Q: What does r²SCAN give for W4AlC2As [P-6m2]?
A: The density ρ is 13.35 g/cm^3, the mean nearest-neighbour (NN) spacing is 2.277 Å, the lattice constant a is 3.105 Å, the cell length c is 12.84 Å and the average of the 3 shortest interatomic distances from the W site is 2.125 Å.

Task: estimate the PBEsol result for SrRh3Sn2 [P6mm].
Answer: elastic stiffness constant C44 72.38 GPa, intraband plasma frequency ωp (isotropic average) 4.411 eV, ħω_p,ab 2.606 eV, c-axis Drude plasma frequency 6.693 eV, product of resistivity and electron mean free path, averaged over directions 15.99 10⁻¹⁶ Ω m² and ρ0λ within the basal plane 34.66 10⁻¹⁶ Ω m²

Q: What does PBEsol give for GaAlAsSb [R3m] (+3% shear strain between [11-20] and [0001])?
A: The lowest zone-center optical phonon frequency (negative if imaginary) is 37.91 1/cm.

Task: estimate the PET-OMAD-S (machine-learned potential) result for Ta2Ti5 [I4/mmm].
Answer: elastic stiffness constant C44 18.74 GPa and polycrystalline Poisson's ratio ν (Hill average) 0.451

Q: What does HSE06 give for Na3RbAg2Bi2 [Pm]?
A: The calculated energy band gap is 0.69 eV.

Task: estimate the PET-OMAD-S (machine-learned potential) result for TiWVC3 [P3m1] (-1% biaxial strain in the (10-10) plane) (remark: without LO-TO splitting).
Answer: ω_max(Γ) 697 1/cm

Task: estimate the PBEsol+D3 result for MgCdSSe [P3m1] (-0.5% biaxial strain in the (0001) plane).
Answer: energy difference ΔE with respect to the unstrained lattice 0.310 meV/atom and average of the two in-plane principal stresses (tension taken as positive) -0.399 GPa

Q: What does PET-MAD-S 1.6+D3(BJ) (machine-learned potential) give for SrZnF4 [I4_1/a]?
A: The volume per atom is 14.2 Å³/atom.
As measured, it has a volume of 14.42 Å³/atom (diffraction).